First-principles data

PbBr2 (P63mc, hexagonal) | rVV10 | hole mass (harmonic mean over directions): 0.752 m_e
Bi2Sb2SeTe5 (P2/m, monoclinic), nanosheet, 1-layer slab | PBE+D3(BJ) | ionization potential: 5.13 eV
PdPtSbSn (P3m1), (11-20) surface, 4.1 Å film | DFT-PBE (remark: doubtful: it includes the strain energy of another functional's geometry) | surface energy: 0.58 J/m²
RbAuS (Cmcm, orthorhombic) | SevenNet-l3i5 (machine-learned potential) | volume: 32.3 Å³ per atom [experimental value: volume 29.63 Å³/atom (diffraction)]
NaGeI3 (P21/m, monoclinic) | PBE0@PBE | calculated band gap: 3.19 eV
PbSbO2Cl (Cmcm), (100) surface, 11.4 Å film | DFT-HSE06 | calculated smallest direct gap: 2.749 eV
FeCo3 (P4/mmm, tetragonal) | DFT-PBE | net moment: 1.90 μB per atom
PdNiGe2 (0 1 0) surface (Pmn21, orthorhombic), slab thickness = 11.2 Å | DFT-PBE | surface energy: 1.41 J/m²
Bi2O2Se (I4/mmm, tetragonal) | HSEsol | calculated band gap: 0.97 eV
ScGeSbTe4 (F222) | DFT-PBEsol | lattice constant a: 8.378 Å | lattice constant b: 8.392 Å | lattice constant c: 11.72 Å | density: 6.043 g/cm³ | mean distance to the nearest neighbour: 2.923 Å | mean distance from Ge to its 6 nearest neighbours: 2.975 Å
KNa4Cl5 (C2/m, monoclinic) | HSE06@PBE | calculated widest gap near the Fermi level: 6.391 eV | calculated gap between filled and empty levels: 6.391 eV
RbCaF3 (Pm-3m, cubic), V_F×, supercell size: 40 atoms, reference: pure elements | DFT (LDA) (remark: doubtful: it includes the strain energy of another functional's geometry) | defect formation energy: 7.13 eV
Ta (Im-3m), (111) surface, 7.6 Å film | DFT-r2SCAN | density of states within about 0.2 eV of the Fermi level: 1.152 states/eV per atom
zinc-blende MgSe (1 1 0) surface, slab thickness = 6.3 Å | DFT-PBE | ionization potential: 5.90 eV
SnSb (1 0 0) surface (I-4m2, tetragonal), slab thickness = 14.9 Å | DFT-PBEsol | surface energy: 0.40 J/m²
Al4P3As (11-20) surface (R3m, rhombohedral), slab thickness = 9.8 Å | DFT (LDA) (remark: doubtful: it includes the strain energy of another functional's geometry) | surface energy: 1.05 J/m²
ScAuGe (P63mc), (11-20) surface, 6.5 Å film | DFT-PBEsol (remark: doubtful: it includes the strain energy of another functional's geometry) | surface energy: 1.52 J/m²
Ti2ZrCN2 (I4mm), (110) surface, 6.5 Å film | DFT-PBEsol | work function: 3.02 eV
InGaAl2Se6 (R3, rhombohedral), V_Se× (site 1 of 2), 30-atom simulation cell | PBE0 | calculated widest gap near the Fermi level: 1.980 eV | calculated gap between filled and empty levels: 1.980 eV
Sr4ZrTiMn2O12 (I4/mmm, tetragonal) | DFT (LDA) (remark: not the ground state) | net moment: 0.30 μB per atom
Ru3Pd (Pm-3m, cubic) | PET-OMAD-S (machine-learned potential) | volume: 13.6 Å³ per atom
Ga2AlAs3 (P3m1, trigonal), V_As× (next to 4 Ga), 24-atom simulation cell | DFT-PBEsol (remark: doubtful: the moment doesn't fit the electron count, so bands are partly filled on this k-mesh) | calculated gap between filled and empty levels: 0.000 eV
Bi2Te3-type In2Te3 | r²SCAN+D4 | volume: 31.1 Å³ per atom [experimental value: In2Te3 (F-43m): volume 35.18 Å³/atom (diffraction)]
anti-NiAs-type NbN (10-10) surface, slab thickness = 7.7 Å | DFT-PBEsol | work function: 3.72 eV [experimental value: NbN (phase not stated): work function 3.92 eV]
alpha-quartz SiO2 | DFT-PBE | lattice constant a: 5.029 Å | lattice constant c: 5.518 Å [experimental value: a = 4.91, c = 5.4 Å (low quartz (trigonal), low-temperature form, called beta in source)]
Nb4As3P (C2, monoclinic) | DFT-PBE | volume: 17.3 Å³ per atom
As2Se3 (C2/m), sheet, 1 layer | PBE+D3(BJ) | mean distance to the nearest neighbour: 2.524 Å | height between the outermost atoms: 5.775 Å | lattice constant a: 3.735 Å | lattice constant b: 9.352 Å
MoP (P-6m2), (11-20) surface, 8.0 Å film | DFT-PBEsol | work function: 4.55 eV
AgCd2AlTe4 (Pmm2, orthorhombic), V_Te× (next to 2 Al and 2 Cd), 32-atom simulation cell | DFT-PBE (remark: doubtful: the average over energy may be far from the value at the Fermi level itself, and can even change the other way) | density of states within about 0.4 eV of the Fermi level: 0.061 states/eV per atom
RbO (0 1 0) surface (Immm, orthorhombic), slab thickness = 11.9 Å | DFT-PBEsol | surface energy: 0.27 J/m²
In3Al2As5 (R3m), (11-20) surface, 6.3 Å film | DFT (LDA) | electron affinity: 4.75 eV
1T-NiTe2, Ni_i×, nickel-rich, 27 atoms/cell | DFT-PBEsol | defect formation energy: -0.06 eV